DFT results

orthorhombic InLaO3 (space group Pnma), +2% biaxial strain parallel to (001) by PBEsol+D3 → theoretical lowest direct band-gap energy E_dir 2.493 eV
cubic perovskite TiBaO3 by HSE03 → theoretical lowest direct band-gap energy E_dir 2.935 eV; vs expt.: band gap = 3.41 eV (thermal gap from high-temperature equilibrium conductivity (above 600 C), conductivity minimum vs PO2)
rhombohedral ZrZnI6 (space group R3) by LDA → theoretical lowest direct band-gap energy E_dir 1.337 eV
stishovite (SiO2) by GW (G0W0 from LDA) → theoretical lowest direct band-gap energy E_dir 7.665 eV; vs expt.: optical gap = 8.75 eV (single crystal, 290 K, optical absorption threshold)
In2AlAs3 (space group P3m1) by GW (G0W0 from PBE) → theoretical lowest direct band-gap energy E_dir 0.658 eV
ScGa2AlN4 (space group Pm), +1% uniaxial strain along [010] by revPBE → theoretical lowest direct band-gap energy E_dir 2.746 eV
B20 RuSi, 4.5 GPa by PBEsol0 (remark: doubtful: the step to a band edge, which was taken from another method's bands, may not hold here) → theoretical lowest direct band-gap energy E_dir 1.439 eV; vs expt.: RuSi (P213) at ambient pressure: band gap = 0.26 eV (electrical transport)
orthorhombic ordered Sn0.25Si0.25Ge0.5 (space group Pmm2), -1% biaxial strain parallel to (010) by r2SCAN (remark: doubtful: the gap is so narrow that the bands may be crossed or inverted) → theoretical lowest direct band-gap energy E_dir 0.233 eV
SnTiS4 (space group P-3m1) by LDA (remark: doubtful: the gap is so narrow that the bands may be crossed or inverted) → theoretical lowest direct band-gap energy E_dir 0.393 eV
B-Ta2O5 (space group C2/c) by PBEsol → theoretical lowest direct band-gap energy E_dir 3.347 eV; vs expt.: Ta2O5 (Amm2): band gap = 4.0 eV (powder, diffuse reflectance)
rhombohedral MgPbS2 (space group R3m), 6 GPa by SCAN → theoretical lowest direct band-gap energy E_dir 1.717 eV
wurtzite AlSb (space group P6_3mc) by PBEsol → theoretical lowest direct band-gap energy E_dir 0.951 eV; vs expt.: AlSb (cubic): smallest direct gap = 2.3 eV (4.2 K, at the Γ point)
tetragonal ordered In0.5Al0.5N (space group I4_1/amd) by HSE06@PBE → theoretical lowest direct band-gap energy E_dir 2.934 eV; vs expt.: In0.5Al0.5N (alloy, wurtzite, P63mc): optical gap = 2.56 eV (film, sputtered on sapphire, degenerate n-type 10^20-10^21 cm-3, Burstein-Moss shifted)
rhombohedral Pd2TaScSi2 (space group R3m) by GW (G0W0 from PBEsol) → theoretical lowest direct band-gap energy E_dir 1.604 eV
tetragonal AlPO4 (space group I-4) by GW (G0W0 from PBE) → theoretical lowest direct band-gap energy E_dir 9.059 eV
monoclinic GaIn2Sc5N8 (space group Cm), +1.5% [100] uniaxial strain, lateral dimensions fixed by LAK → theoretical lowest direct band-gap energy E_dir 1.668 eV
HfZrO4 (space group Pc), +2.4% uniaxial strain along [010] by GW (G0W0 from PBE) → theoretical lowest direct band-gap energy E_dir 5.807 eV
tetragonal ZrPbO2Se (space group P4mm), -1% biaxial strain parallel to (100) by PBE0@PBE → theoretical lowest direct band-gap energy E_dir 3.932 eV
Zr2Se3Te (space group P3m1) by r2SCAN+D3(BJ) (remark: doubtful: the gap is so narrow that the bands may be crossed or inverted) → theoretical lowest direct band-gap energy E_dir 0.629 eV
ZrHfSe2Te2, ultrathin sheet by HSEsol (remark: doubtful: the step to a band edge, which was taken from another method's bands, may not hold here) → theoretical lowest direct band-gap energy E_dir 0.248 eV
orthorhombic RbCsSiBrI5 (space group Imm2) by HSE06@PBE → theoretical lowest direct band-gap energy E_dir 1.048 eV
Ba2ZrTiO6 (space group P4/mmm) by rev-vdW-DF2 → theoretical lowest direct band-gap energy E_dir 1.997 eV
orthorhombic KCNTe (space group Pbcm) by HSE06@PBE → theoretical lowest direct band-gap energy E_dir 3.824 eV
tetragonal SnMg2SiAs4 (space group I-4) by PBEsol → theoretical lowest direct band-gap energy E_dir 1.031 eV